Computed values

r²SCAN+D4 run on hexagonal cerium(III) oxide finished: spin moment of Ce = 0.90 μB
LDA run on LiEuPSe4 in No. 40 finished: lattice constant a = 9.530 Å, lattice constant b = 9.591 Å, lattice constant c = 7.086 Å [lab value: a = 10.559, b = 10.415, c = 6.492 Å (crystal structure refinement, on the paper's own axes)]
HSE06+D3 run on Li3BO3 (lithium orthoborate) in No. 14 finished: static dielectric constant = 6 [lab value: static permittivity = 5 (ceramic, approximate value, microwave frequency)]
r²SCAN+rVV10 run on sodalite-type Ca4Al6WO16 in No. 217 finished: elastic constant C33 = 114 GPa, elastic constant C44 = 56.3 GPa, elastic constant C66 = 56.3 GPa
BLYP run on LiBaB9O15 in No. 167 finished: lattice constant a = 11.264 Å, lattice constant c = 17.299 Å [lab value: a = 10.982, c = 17.067 Å (diffraction)]
r²SCAN-L run on defect chalcopyrite mercury gallium selenide finished: lattice constant a = 5.832 Å, lattice constant c = 10.847 Å [lab value: a = 5.72, c = 10.762 Å (ordered tetragonal)]
BLYP run on hcp Dy in P63/mmc (remark: 4f moments left out) finished: net magnetic moment = 0.0 μB per atom [lab value: saturation moment per atom = 10.2 μB (0 K)]
r²SCAN+D4 run on 1:2 ordered perovskite barium magnesium tantalate finished: lattice constant a = 5.769 Å, lattice constant c = 7.089 Å [lab value: a = 5.774, c = 7.095 Å (perovskite, ceramic)]
rVV10 run on fct iron platinum finished: formation energy = -0.2 eV per atom [lab value: formation enthalpy = -45.9 kJ/mol (give or take 0.02)]
rVV10 run on α-bismuth telluride finished: volume = 37 Å³ per atom [lab value: volume = 33.87 Å³/atom (diffraction)]
OFR2 run on rhombohedral antimony triiodide finished: volume = 41 Å³ per atom [lab value: volume = 42.20 Å³/atom (diffraction)]
HSE run on Cu2MgSiS4 in Pmn21, on the r2SCAN structure finished: calculated least direct gap = 3.07 eV [lab value: band gap = 3.2 eV (orthorhombic)]
GGA-PBE run on Mn5Si3-type Zr5Si3 in P63/mcm finished: formation energy = -0.8 eV per atom [lab value: formation enthalpy = -138 kcal/mol (298 K)]
vdW-DF2 run on CsCl-type YAu finished: formation energy = -1.0 eV per atom
r²SCAN+D3 run on ZnAs2 in P21/c finished: lattice constant a = 9.223 Å, lattice constant b = 7.638 Å, lattice constant c = 7.965 Å, cell angle β = 102.47 degrees [lab value: a = 9.287, b = 7.691, c = 8.01 Å (X-ray diffraction, on the paper's own axes)]
PBE0 run on In4(P2S6)3 in No. 14, after r2SCAN+rVV10 structural relaxation finished: calculated band gap = 3.2 eV
vdW-DF3-opt2 run on cubic europium(II) fluoride finished: TO phonon at Γ = 177 cm⁻¹ [lab value: zone-centre TO phonon = 194 cm⁻¹ (fluorite, 298 K)]
optB86b-vdW run on Ag5IO6 (silver orthoperiodate) in No. 167 finished: lattice constant a = 5.891 Å, lattice constant c = 32.807 Å [lab value: a = 5.937, c = 32.147 Å (diffraction)]
r²SCAN+D3 run on PbO (lead(II) oxide) in No. 129 finished: electronic permittivity = 5.93
rVV10 run on demicheleite-(Cl) (bismuth sulfochloride) finished: formation energy = -0.8 eV per atom [lab value: formation enthalpy = -207.5 kJ/mol, or -0.7169 eV/atom (powder, 298 K, decomposition pressure measurements)]
B3LYP run on CoS2 in Pa-3 finished: spin moment of Co = 1.03 μB [lab value: ordered moment = 0.85 μB (for Co, neutron diffraction)]
B3LYP run on ZrSiS (zirconium silicon sulfide) in No. 129 finished: volume = 18 Å³ per atom [lab value: volume = 16.95 Å³/atom (diffraction)]
HSE06+D3 run on β-manganese sulfide in No. 216 finished: highest phonon at Γ with LO-TO splitting = 361 cm⁻¹, LO phonon at Γ = 361 cm⁻¹
CAM-B3LYP run on claudetite (As2O3) in P21/c, on the r2SCAN+rVV10 structure finished: calculated band gap = 8.1 eV [lab value: band gap = 4.0 eV (monoclinic)]
PBE0 run on LiNb3O8 (lithium triniobate) in No. 14 finished: static dielectric constant = 35 [lab value: static permittivity = 34]
r²SCAN0 run on Sr2YNbO6 in P21/c finished: electronic permittivity = 3.82
vdW-DF3-opt2 run on LiI (lithium iodide) in No. 225 finished: bulk modulus = 23 GPa [lab value: bulk modulus = 19.2 GPa]
revPBE run on hexagonal diiron phosphide finished: volume = 11 Å³ per atom [lab value: volume = 11.42 Å³/atom (85 K, diffraction)]
HSE06+D3 run on TaCl5 (tantalum pentachloride) in No. 12 finished: calculated least direct gap = 3.98 eV
GGA-PBEsol run on Ta4AlC3 in No. 194 finished: elastic constant C33 = 390 GPa, elastic constant C44 = 184 GPa, elastic constant C66 = 153 GPa
OFR2 run on RhSi (rhodium silicide) in No. 14 finished: formation energy = -0.8 eV per atom [lab value: RhSi (P213): formation enthalpy = -122.17 kJ/mol]
r²SCAN run on C15 GdFe2 finished: net magnetic moment = 1.1 μB per atom [lab value: saturation moment per atom = 1.12 μB (C15)]